First-principles data

formula, space group, case, theory, remark, result, expt.
Y-Pb compound YPb2, "Cmcm, no. 63", (131) facet, r2SCAN, -, WF 3.80 eV, -
Ta-W compound TaW5, "Cmmm, no. 65", (131) facet, r2SCAN, -, WF 4.80 eV, -
cadmium tin bismuth phosphide (Cd2Sn2Bi3P), "C2, no. 5", temperature: 300, "Boltzmann equation in PET-MAD, on a structure that the potential relaxed and DFT didn't", "without scattering by electrons; metallic, and in good metals electrons carry most of the heat; the lattice part leaves out scattering by electrons, so may be too high", "orientationally averaged κph at T = 300 K from the BTE with MLIP force constants 1.73 W m⁻¹ K⁻¹; lattice thermal conductivity along the most conductive direction at 300 K from the Boltzmann transport equation with a machine-learned potential 1.82 W m⁻¹ K⁻¹; phonon thermal conductivity κph in the direction where it is lowest, from the Boltzmann equation with an ML potential at 300 K 1.57 W m⁻¹ K⁻¹; κL anisotropy (max/min) at 300 K from the phonon BTE with an ML potential 1.16; MLIP-BTE average κ_lat at 300 K with no isotope scattering 1.74 W m⁻¹ K⁻¹; a-axis lattice thermal conductivity at 300 K (BTE, machine-learned potential) 1.79 W m⁻¹ K⁻¹", -
cation-ordered rock-salt lithium orthoniobate, -, -, DD-RSH-CAM with spin-orbit coupling, -, "calculated smallest vertical gap relative to the band gap Eg, both from DD-RSH-CAM 0.00 eV", -
La3BiO6, R-3, "gap: own, wavelength: 532, height: 106", "r²SCAN with the gap of HSE06, with independent particles", -, maximum principal index of refraction at λ = 532 nm 2.18, -
zinc gold gallium sulfide (ZnAuGaS3), "Cm, no. 8", (010) facet, r²SCAN+rVV10, -, surface formation energy 0.44 J/m2, -
wolframite-type manganese molybdate, "P2/c, no. 13", -, r²SCAN+U, -, average volume per atom 11.4 Å³ per atom, MnMoO4 (C2/m): volume = 14.23 Å³/atom (diffraction)
titanium tantalum carbide (Ti2TaC3), "Pnma, no. 62", -, r2SCAN, -, imaginary part of the interband dielectric function averaged over 800–2500 nm 8.0; ⟨σ_abs⟩/V over the 700–1350 nm band for a small sphere in H₂O 11.2 μm² per μm³; ⟨σ_abs⟩/V over the 400–700 nm band for a small sphere in H₂O 9.3 μm² per μm³, -
Sc2C, R-3m, -, r2SCAN, -, calculated E_gap 0.00 eV, -
Zr5AlSb3, P63/mcm, -, r2SCAN, -, formation energy from the elements -0.80 eV per atom, -
Hf3ZrC2, R-3m, -, r2SCAN, -, average volume per atom 16.6 Å³ per atom, -
LaNiC2 (lanthanum nickel carbide), "Amm2, no. 38", "(111) facet, NM calculation", r2SCAN, -, surface formation energy 1.16 J/m2, -
MnCrO4, Cmcm, -, "HSE06 with independent particles, at long wavelengths", -, "static birefringence Δn (HSE06, IPA) 0.128; zero-frequency refractive index n(0) from HSE06 bands in the IPA 2.35", -
lithium manganese chloride (LiMnCl3), "C2/m, no. 12", -, HSE06, -, calculated smallest valence-to-conduction band separation at the same k-point 5.41 eV, -
GaSiO3, "P1, no. 1", -, HSE06, -, calculated E_gap 4.81 eV, -
yttrium ruthenium oxide (Y3RuO6), "R-3, no. 148", -, r2SCAN, -, average volume per atom 13.0 Å³ per atom, -
Hf2Mo2C3, R-3m, -, r2SCAN, -, G 139 GPa; Young's modulus of elasticity 355 GPa, -
Tm4BS3, R-3m, -, PBEsol, -, formation energy from the elements -1.61 eV per atom, -
La-Pd-Sn compound LaPdSn, "P-62m, no. 189", -, r²SCAN+rVV10, -, net magnetic moment μ 0.00 Bohr magnetons per atom, -
Sc-Hf-Sn compound ScHf2Sn, "Cmcm, no. 63", -, r2SCAN, -, average volume per atom 21.8 Å³ per atom, -
YB6 (yttrium hexaboride), "Pm-3m, no. 221", -, r2SCAN, -, G 88 GPa; Young's modulus of elasticity 227 GPa, Young's modulus = 383 GPa
Fe-Co-Al compound Fe2Co3Al, "P-3m1, no. 164", -, r2SCAN, -, a* − b* -0.6, -
Ca-La-In compound Ca3LaIn4, "R-3m, no. 166", -, anisotropic Eliashberg theory in r²SCAN, -, "anisotropic Eliashberg Tc (r2SCAN, with any spin-orbit correction) 0.7 K", -
Mg2Sn3O8, P63mc, -, r²SCANh, without LO-TO splitting, highest phonon wavenumber at q = 0 (without LO–TO splitting) 689 cm⁻¹, -
erbium aluminum germanide (ErAl3Ge3), "R-3, no. 148", -, HSE06, -, ρ_calc 5.12 g cm⁻³; decomposition energy (negative if stable) -2 meV/atom, -
Bi2O2Te (bismuth oxytelluride), "I4/mmm, no. 139", -, HSE06, -, calculated smallest valence-to-conduction band separation at the same k-point 1.66 eV, -
MgGa2SiN4, Pmn21, "temperature: 300, grain: 20", r2SCAN, -, c-axis κ_lat at 300 K from first-principles Boltzmann transport (r²SCAN) 77.87 W m⁻¹ K⁻¹, -
GeSi7O16, P3121, -, HSE06, -, calculated band gap in the presence of spin-orbit coupling 7.30 eV, -
LaRh3B2, P6/mmm, -, anisotropic Eliashberg theory in PBEsol, -, superconducting critical temperature Tc (anisotropic Migdal–Eliashberg) 5.9 K, superconducting temperature = 2.82 K (CaCu5 type)
Ba4GaSn3, Pmm2, -, r²SCAN+rVV10, -, average volume per atom 38.3 Å³ per atom, -
Hf-Fe-Al compound Hf2FeAl3, "R-3m, no. 166", -, r2SCAN, -, largest atom-resolved magnetic moment 2.47 μB; μ_0M_s 0.22 T; modulus of the electron spin polarization P(EF) 7 %; E(lowest non-FM order) − E(FM) 23 meV per magnetic atom, -
scandium nickel antimonide (Sc5Ni2Sb), "I4/mcm, no. 140", -, r2SCAN, -, ρ_calc 4.86 g cm⁻³; decomposition energy (negative if stable) 15 meV/atom; E_coh 4.57 eV per atom; DOS(EF) 0.82 per eV per atom, -